{"formula": "PuNiC₂", "sg": "Amm2, orthorhombic", "case": "(0 1 0) surface, 9.0 Å thick film", "xc": "DFT (PBEsol)", "surface energy [J/m2]": 2.3}
{"formula": "ordered MoS₁.₅Te₀.₅", "sg": "C2/m, monoclinic", "case": "2D sheet, 2-layer stack", "xc": "HSE06+D3", "mean distance to the nearest neighbour [Å]": 2.432, "height between the outermost atoms [Å]": 10.16, "mean spacing of the layers [Å]": 6.929}
{"formula": "hexagonal HfB₂", "xc": "r2SCAN meta-GGA", "volume [Å³/atom]": 10, "experiment": "volume 9.90 Å³/atom (diffraction)"}
{"formula": "FePd₂Zn", "sg": "P4/mmm, tetragonal", "xc": "SevenNet-l3i5 (machine-learned potential)", "remark": "without LO-TO splitting", "highest zone-center phonon [cm-1]": 277}